Calculations on LuAl₃O₆ (R3̄, no. 148) with SevenNet-l3i5+D3(BJ) (machine-learned potential) yield a compression modulus of 200 GPa.
Calculations on PtCoGeSi (Pmn2₁, no. 31) with MACE-MPA-0 (machine-learned potential) yield a compression modulus of 163 GPa.
Calculations on In₂Ga₃P₅ (R3m, no. 160) with PET-OMAD-S (machine-learned potential) yield a compression modulus of 71 GPa.
Calculations on TiSnSi₂O₈ (C2, no. 5) with MACE-MPA-0+D3(BJ) (machine-learned potential) yield a compression modulus of 19 GPa.
Calculations on Sc₂SeTe₂ (R3̄m, no. 166) with LDA yield a compression modulus of 36 GPa.
Calculations on SrCuPt (Imma, no. 74) with SevenNet-0 (machine-learned potential) yield a compression modulus of 95 GPa.
Calculations on HfSiC₂ (P3m1, no. 156) with GGA-PBE yield a compression modulus of 164 GPa.
With PET-OMAD-S (machine-learned potential), we obtain for Pb₄SnTe₅ (I4/mmm, no. 139) a compression modulus of 41 GPa.
Calculations on Cu₂InAlO₄ (C2/m, no. 12) with SevenNet-0 (machine-learned potential) yield a compression modulus of 140 GPa.
With MACE-MPA-0 (machine-learned potential), we obtain for Ta₃NbC₄ (Pm3̄m, no. 221) a compression modulus of 375 GPa.
With GFN1-xTB (tight binding), we obtain for Bi₂Te₃ (R3̄m, no. 166) a compression modulus of 68 GPa. In experiments on it, the bulk modulus is 37.4 GPa (at room temperature).
Calculations on In₂PAs (P3m1, no. 156) with GFN1-xTB (tight binding) yield a compression modulus of 60 GPa.